Simulation summary

Ir3Pt4Cu [No. 123]
functional: DFT (r2SCAN)
volume: 14.4 Å^3/atom

stannite-type silver zinc tin sulfide, at 4.5 GPa
functional: DFT (r2SCAN)
volume: 21.5 Å^3/atom

ordered In0.25Al0.75As0.5P0.5 [No. 156]
functional: rMS-RPBEl
volume: 23.5 Å^3/atom

cesium tellurium iodide [No. 225]
functional: DFT (r2SCAN)
volume: 46.7 Å^3/atom

La3Ni2O6 [I4/mmm], at 8 GPa
functional: DFT (PBEsol)
volume: 12.7 Å^3/atom
lab value: La3Ni2O6 (I4/mmm) at ambient pressure: volume = 13.83 Å³/atom (298 K, diffraction)

CrIr7 [No. 225]
functional: MS-PBEl
volume: 13.8 Å^3/atom

Sr3Ga2Cu2O5Se2 [No. 139], +1% uniaxial strain along [100]
functional: DFT (r2SCAN)
volume: 15.1 Å^3/atom

Ti4RuPd [P4/mmm]
functional: optPBE-vdW
volume: 15.8 Å^3/atom

Sn8Pb [No. 139]
functional: DFT (r2SCAN)
volume: 27.8 Å^3/atom

LaNiSnSi [No. 63]
functional: DFT (r2SCAN)
volume: 20.8 Å^3/atom

Hf4CrC2N3 [No. 107]
functional: OFR2
remark: not the ground state; doubtful: the cell isn't fully relaxed
volume: 11.2 Å^3/atom

Pd3CuSn2Sb6 [R-3]
functional: DFT (r2SCAN)
volume: 23.1 Å^3/atom